Computed values

DFT (PBEsol) run on K2SbNbO6 (Pmm2) finished: formation energy = -2.09 eV per atom
revPBE+D3(BJ) run on B1 potassium fluoride, +1% uniaxial strain along [001] finished: electron band mass = 0.56 mₑ
DFT (PBE) run on C1 Ge3 Si4 (P-43m), +2% biaxial strain in the (111) plane (remark: doubtful) finished: D(E) averaged from about 0.2 eV below to about 0.2 eV above E_F = 0.057 states/eV per atom
PET-OMAD-S (machine-learned potential) run on C8 Si7 Sn1 (R3m) finished: isotropic shear modulus μ (Hill approximation) = 152.6 GPa, E_VRH = 364.8 GPa, elastic constant C11 = 425.6 GPa, elastic constant C12 = 107.0 GPa, elastic constant C13 = 58.70 GPa, elastic constant C33 = 495.0 GPa
GW (G0W0@PBE) run on w-BN (P63mc) finished: calculated E_g = 6.70 eV; vs experiment: BN (hexagonal, P63/mmc): band gap 6.4 eV (approximate)
DFT (PBE) run on Ge1 O8 Si1 Sn2 (Pmmm) finished: a-axis length = 3.032 Å, cell parameter along the b axis = 6.540 Å, c-axis length = 6.559 Å, D_calc = 5.952 g/cm3, average nearest-neighbor distance = 1.938 Å
PET-OMat-S (machine-learned potential) run on matlockite (PbFCl) finished: lowest zone-centre optic mode frequency (negative when imaginary) = 36.45 cm⁻¹
DFT (PBEsol) run on Si4 Ti1 V1 (Amm2), +1.2% biaxial strain in the (010) plane finished: V/N = 13.5 Å³/atom
LAK run on Ru3 Ta1 (Pm-3m), +1.5% uniaxial strain along [110] finished: D(E) averaged from about 0.2 eV below to about 0.2 eV above E_F = 1.116 states/eV per atom, mean Fermi velocity ⟨v_F⟩ = 4.748 10⁵ m/s
rev-vdW-DF2 run on Ag1 Te1 Tl1 (Pnma) (remark: doubtful: it includes the strain energy of another functional's geometry) finished: formation energy = -0.18 eV per atom; vs experiment: formation enthalpy -63.6 kJ/mol (298 K, EMF)
DFT (PBEsol) run on ZrTiS4 (P-4m2) finished: formation energy = -1.21 eV per atom
DFT (PBE) run on Bi2 Co3 S2 (C2/m) finished: formation energy = -0.24 eV per atom
HSE06@PBE run on Hf1 S1 Se1 (P3m1) finished: calculated minimum vertical band gap = 2.540 eV
DFT (PBE) run on Al5 N3 P2 (R-3m) (remark: doubtful: it includes the strain energy of another functional's geometry) finished: formation energy = -0.53 eV per atom
DFT (PBE) run on PbCdS2 (P3m1), at 2 GPa (remark: doubtful) finished: orientationally averaged effective hole mass (harmonic average) = 0.756 mₑ
r2SCAN meta-GGA run on Ag1 Br2 F3 Na4 (Immm) finished: calculated E_g = 2.17 eV
PET-OMAD-S (machine-learned potential) run on Al1 As1 In1 Sb1 (R3m) finished: V/N = 28.6 Å³/atom
CHGNet 0.3.0 (machine-learned potential) run on Si1 Sn1 (P6_3mc), at 4 GPa finished: V/N = 26.2 Å³/atom
DFT (PBE) run on Al2 Pd2 Sm1 (I4/mmm) finished: net magnetization = 1.20 μB per atom
DFT (PBE) run on RbKNb2O6 (Amm2) finished: calculated minimum vertical band gap = 1.906 eV
MACE-MPA-0 (machine-learned potential) run on Al1 As7 In6 (Cm) finished: Debye characteristic temperature from elastic data = 225.7 K
MACE-MPA-0+D3(BJ) (machine-learned potential) run on In4Se3S (P3m1), +1% biaxial strain in the (0001) plane finished: strain energy = 1.596 meV per atom, ⟨σ_∥⟩ (tension positive) = 0.860 GPa
PET-OMat-S (machine-learned potential) run on Al3 Ni3 Ru2 (Pmm2) finished: lowest zone-centre optic mode frequency (negative when imaginary) = 127.8 cm⁻¹
DFT-LDA run on GeC (germanium carbide) (P6_3/mmc) finished: V/N = 15.6 Å³/atom
DFT (PBE) run on Li2CO3 (lithium carbonate) (C2/c) finished: average distance from the Li site to its 6 nearest neighbors = 2.195 Å
rev-vdW-DF2 run on Ti2VCu3 (P3m1), at 4 GPa finished: D(E) averaged from about 0.2 eV below to about 0.2 eV above E_F = 0.849 states/eV per atom
r2SCAN meta-GGA run on Cd2 S1 Se3 Sn2 (I4/mmm), at 1 GPa finished: D(E) averaged from about 0.2 eV below to about 0.2 eV above E_F = 0.159 states/eV per atom
DFT (PBE) run on Mo7 N8 Nb1 (P3m1), -2% uniaxial strain along [0001] finished: D(E) averaged from about 0.4 eV below to about 0.4 eV above E_F = 0.428 states/eV per atom, strain energy = 7.746 meV per atom, stress along the uniaxial loading direction (positive for tension) = -11.86 GPa
DFT (PBEsol) run on Cu7 Ir1 (P4/mmm), +1.5% uniaxial strain along [110] finished: V/N = 11.9 Å³/atom
r2SCAN meta-GGA run on rock-salt lead selenide (Fm-3m) finished: V/N = 29.4 Å³/atom; vs experiment: volume 28.45 Å³/atom (120 K, diffraction)
PBE+rVV10L run on Ru3Co (Imm2) finished: net magnetization = 0.17 μB per atom
SevenNet-0 (machine-learned potential) run on H2 Hg1 O4 Sn1 (Pmc2_1), +1% biaxial strain in the (001) plane finished: V/N = 11.6 Å³/atom